First-principles data

1. threefold-coordinated oxygen vacancy adjacent to Sn and La in polar HfO2 at Δμ(O) = −2 eV: VASP (PBEsol, Makov-Payne) thermodynamic trap depth for the first electron 2.67 eV, optical trap energy of the first electron 3.81 eV, EB 0.838 eV
2. trigonal PbSn2S6 [P-31m]: r2SCAN+rVV10 net magnetic moment μ 0.0 μB/atom
3. tetragonal Cs2Cu2TiSe4 [P42/mcm]: r²SCAN E_f -1.1 eV per atom
4. AgGeSb2Te5 [P3m1]: r2SCAN+D4 E_f 0.0 eV per atom
5. monoclinic K2VO2(PO4) [P21/m]: r²SCAN E_f -2.5 eV per atom
6. monoclinic TlBi2O2Cl5 [Cc]: HSE06+D3 calculated lowest direct bandgap 2.67 eV, ρ_calc 6.32 g/cm3
7. defect chalcopyrite ZnGa2S4: DD-RSH-CAM with spin-orbit coupling calculated band gap 4.2 eV
8. monoclinic K2BeBr4 [P21/m]: r²SCAN net magnetic moment μ 0.0 μB/atom
9. Ni(pyrazine)2ZrF6 at +1% strain: r2SCAN-D4 geometry with van der Waals radii limiting pore aperture 3.07 angstrom
10. Ca5YPt2 [P-1]: r²SCAN ρ_calc 4.57 g/cm3, formation energy with respect to competing phases 20 meV/atom, crystal binding energy relative to isolated atoms 3.89 eV per atom, electronic DOS g(EF) 0.62 per eV per atom
11. TiN electrode on 2.57-nm-thick HfO2 and 0.4-nm-thick SiO2 with 2 Al and 1 Zr atoms in the capping plane plus 3 oxygen-plane and 4 contact-plane vacancies: Tsu-Esaki tunnelling with the PBEsol/HSE06 barrier and PBEsol band mass log₁₀ Jg -13.2 A/cm²
12. tetragonal TbZrNi2Sb2 [P-4m2]: r²SCAN E_f -0.9 eV per atom
13. trigonal CsZr2P3 [P-3m1]: r2SCAN+rVV10 E_f -1.2 eV per atom
14. rhombohedral KLaTe2 [R-3m]: r2SCAN+rVV10 E_f -1.7 eV per atom
15. BaSrNi2O6 [P-6m2]: r2SCAN+U E_f -1.9 eV per atom
16. rhombohedral Ca2Pd3Ge [R-3m]: r2SCAN+rVV10 net magnetic moment μ 0.0 μB/atom
17. CuAlS2 doped to 10^19.6 cm⁻³ with beryllium and prepared at a growth temperature of 950 °C, a copper share of 0.75 and an anion share of 1: our DFT code (r2SCAN) log10 of the hole concentration in cm⁻³ 21.22, log10 of the compensating charge concentration in cm⁻³ 17.55, supersaturation expressed as a chemical potential difference -0.368 eV
18. orthorhombic BiVO4 [Pbcn]: HSE calculated lowest direct bandgap 3.66 eV
19. CH2-bridged silicon dimer with HO (left) and H (right) terminations at −1% strain: Quantum ESPRESSO (PBE, equivalent core) Si 2p XPS shift of the left-hand atom 1.15 eV, Si 2p chemical shift for the right-hand atom 0.70 eV
20. Mg2Ir5GeB2 [P4/mbm]: r2SCAN, with faces that a learned potential relaxed and DFT didn't energy of formation of a 5 nm nanocrystal based on surface slabs optimised with an ML potential instead of DFT -0.307 eV per atom
21. W Σ5(310) CSL boundary with two atoms of boron: GGA-PBE W_sep 6.12 J/m^2, E_seg of the least bound solute -4.31 eV, expansion normal to the grain boundary 0.463 angstrom
22. LiBi2Th4Te3 [R-3m], (0001) surface, another cut: r2SCAN+rVV10 E_surf 0.4 J/m^2
23. NiRh2Ir [P4mm]: r²SCAN volume per atom 13 Å^3/atom
24. tetragonal LaRuCuSn2 [P4/nmm]: r²SCAN net magnetic moment μ 0.0 μB/atom
25. orthorhombic Cs2YbI2Br2 [Cmmm], (021) slab: r2SCAN+rVV10 (remark: may be polar) E_surf 0.5 J/m^2
26. trigonal Cu2Ga2Al [P-3m1], (10-10) slab: r²SCAN E_surf 1.0 J/m^2
27. LaInS2 [R-3m]: GGA-PBE ρ_calc 4.51 g/cm3, formation energy with respect to competing phases 71 meV/atom, crystal binding energy relative to isolated atoms 4.61 eV per atom
28. rock-salt ZrO: r2SCAN+rVV10 volume per atom 12 Å^3/atom; vs expt.: volume 12.33 Å³/atom (diffraction)
29. Si grown at 1200 °C and doped with Ga to 10^19.8 cm⁻³: VASP (PBEsol with hybrid band edges) log10 of the hole concentration in cm⁻³ 19.80, supersaturation expressed as a chemical potential difference -0.137 eV
30. rhombohedral Ba2IrI2 [R-3m]: rev-vdW-DF2 ρ_calc 5.66 g/cm3, formation energy with respect to competing phases 551 meV/atom, electronic DOS g(EF) 1.14 per eV per atom
31. trigonal CaAl12Si4O27 [P-3]: r²SCAN ρ_calc 3.87 g/cm3, formation energy with respect to competing phases 26 meV/atom, crystal binding energy relative to isolated atoms 6.42 eV per atom
32. LaFeGe3 [I4mm]: GGA-PBE E_f -0.5 eV per atom